Er2B2O5Cl2 (Pbam): theory against experiment

Volume. Calculations give 17.62 Å³/atom with r²SCAN. Measurements give 17.85 Å³/atom (diffraction).